First-principles data

When Ba1 O2 S1 Ti1 (space group P4/mmm) is calculated with PBE, the calculated band-gap energy is 0.55 eV.
We ran PBE on Al2 Cu4 Ni1 (space group R3m) (+0.75% biaxial strain in the (0001) plane) and found that its calculated band-gap energy is 0.00 eV.
When Fe1 H6 Mg1 Pb1 (space group F-43m) (at 8 GPa) is calculated with HSEsol, the calculated band-gap energy is 2.05 eV.
We ran HSE06@PBE on vacancy-ordered double perovskite cesium zirconium chloride and found that its calculated band-gap energy is 5.40 eV. In experiments on Cs2ZrCl6 (Fm-3m), the optical gap is 4.77 eV (nanostructure, UV-visible absorption onset).